DFT results

Task: estimate the r2SCAN+rVV10 result for nitronium nitrate (N₂O₅).
Answer: heat of formation -0.18 eV/atom
Experiment gives N2O5 (P63/mmc) a formation enthalpy of -43.1 kJ/mol (at 298 K).

Task: estimate the r2SCAN result for Na₂YO(PO₄) in No. 129.
Answer: heat of formation -2.80 eV/atom

Task: estimate the r2SCAN result for NiSiAs in P21/c.
Answer: heat of formation -0.23 eV/atom

Task: estimate the PBE result for NaNbS2 in P63/mmc.
Answer: heat of formation -1.25 eV/atom

Task: estimate the r2SCAN+rVV10 result for Ba2AgBSe4 in Fddd.
Answer: heat of formation -1.22 eV/atom

Task: estimate the r2SCAN result for Rb2TeI4Cl2 in I4/mmm.
Answer: heat of formation -1.07 eV/atom

Task: estimate the r2SCAN+D4 result for CN₄S₃ in No. 1.
Answer: heat of formation 0.56 eV/atom

Task: estimate the r2SCAN result for LuFe₄Si₂ in No. 136.
Answer: heat of formation -0.36 eV/atom